Simulation summary

orthorhombic ordered Mg0.5Zn0.5O (space group No. 31), (100) surface, 9.8 Å film
functional: DFT-PBEsol
valence band maximum below the vacuum level: 5.75 eV

monoclinic ordered K0.8Na0.2Cl (space group No. 12), (100) surface, 12.8 Å film
functional: DFT-HSE06
valence band maximum below the vacuum level: 5.79 eV

Pb1 S1, 2D sheet
functional: DFT-PBE
valence band maximum below the vacuum level: 4.49 eV

NaCl-type BaTe, (110) surface, 19.7 Å film
functional: DFT-PBE
valence band maximum below the vacuum level: 3.68 eV
lab value: BaTe (cubic, Fm-3m): ionisation energy = 4.8 eV (298 K, photoelectric threshold)

monoclinic Al1 O4 Ta1 (space group No. 12), (001) surface, 18.5 Å film
functional: PBE0@PBE
valence band maximum below the vacuum level: 8.53 eV

Sb4SeTe5, neutral Se-on-Te antisite (site 2 of 3) in a sheet, 20-atom cell
functional: HSE06@PBE
remark: doubtful
valence band maximum below the vacuum level: 5.27 eV

monoclinic ordered In0.5Al0.5N (space group No. 8), (010) surface, 8.3 Å film
functional: BLYP+D3
valence band maximum below the vacuum level: 4.93 eV

monoclinic S1 Sb4 Se2 Te3 (space group No. 8), 2D sheet, 1 layer
functional: r²SCAN+rVV10
remark: doubtful
valence band maximum below the vacuum level: 5.00 eV

Ge1 Te1, film, in (11-20) orientation,, about 8 Å thick
functional: DFT-PBE
valence band maximum below the vacuum level: 4.78 eV

rhombohedral ordered GaP0.6As0.4 (space group No. 160), (11-20) surface, 4.0 Å film
functional: DFT-PBE
valence band maximum below the vacuum level: 5.45 eV

rhombohedral WS2, 2D sheet, 5 layers
functional: DFT-HSE06
remark: doubtful
valence band maximum below the vacuum level: 5.27 eV
lab value: WS2 (R3m): ionisation energy = 5.74 eV (film, 1 layer)

MgCdSSe (space group P3m1), (11-20) surface, 4.2 Å film
functional: HSE06@PBE
valence band maximum below the vacuum level: 6.93 eV

trigonal Al2 N1 P1 (space group No. 156), (11-20) surface, 7.0 Å film
functional: HSEsol
valence band maximum below the vacuum level: 5.84 eV

tetragonal C1 Ge2 O2 (space group No. 119), 2D sheet, 5 layers
functional: r²SCAN+D3(BJ)
valence band maximum below the vacuum level: 7.74 eV

LiBSe2 (space group P3m1), (11-20) surface, 8.8 Å film
functional: DFT-r2SCAN
valence band maximum below the vacuum level: 4.65 eV

Zn2SSe (space group R3m), (11-20) surface, 5.8 Å film
functional: DFT-PBE
valence band maximum below the vacuum level: 5.76 eV